Computed values

compound & space group & system & theory & volume [Å³ per atom] & measured \\
\hline
Sn$_4$C$_3$Ge & P3m1, no. 156 & - & PW91 & 19.4 & - \\
PbGe & F$\bar{4}$3m, no. 216 & - & PBE & 33.2 & - \\
HfTiMo$_2$Si$_8$ & Pm, no. 6 & - & PBEsol & 14.5 & - \\
Ga$_2$AlSb$_2$As & P3m1, no. 156 & - & PBE & 27.9 & - \\
BaPt$_5$ & P6/mmm, no. 191 & - & r2SCAN & 19.4 & - \\
PbZrO$_3$ & Amm2, no. 38 & - & CHGNet 0.3.0 (machine-learned potential) & 15.3 & volume = 14.36 Å³/atom (diffraction) \\
Na$_2$SiO$_3$ & Cmc2$_1$, no. 36 & -2.4% biaxial strain in the (010) plane & PBEsol & 12.5 & unstrained Na2SiO3 (Cmc21): volume = 12.58 Å³/atom (diffraction) \\
W$_2$Se$_3$Te & P$\bar{3}$m1, no. 164 & - & rev-vdW-DF2 & 21.8 & - \\
Hf$_3$TiS$_3$Se$_5$ & P3m1, no. 156 & - & PBE+D3(BJ) & 22.4 & - \\
VFe2Be & Fm-3m & - & SevenNet-0 (machine-learned potential) & 10.4 & - \\
Hf$_2$ZrTiO$_8$ & P$\bar{4}$2m, no. 111 & +1.2% biaxial strain in the (001) plane & PW91 & 11.2 & - \\
MnHgSSe & P3m1, no. 156 & - & PBEsol & 24.9 & - \\
Ba$_2$ZnTeO$_6$ & Fm$\bar{3}$m, no. 225 & +2% biaxial strain in the (001) plane & PET-OMAD-S (machine-learned potential) & 14.0 & - \\
trigonal LiNbO$_3$ & - & at 6 GPa & PBEsol & 10.0 & LiNbO3 (R3c) at ambient pressure: volume = 10.62 Å³/atom (300 K, diffraction) \\
zinc-blende InSb & F$\bar{4}$3m, no. 216 & - & PET-OMat-S (machine-learned potential) & 36.5 & volume = 33.98 Å³/atom (diffraction) \\
SrHgPBr & Pmm2, no. 25 & +1% uniaxial strain along [001] & PBE & 32.2 & - \\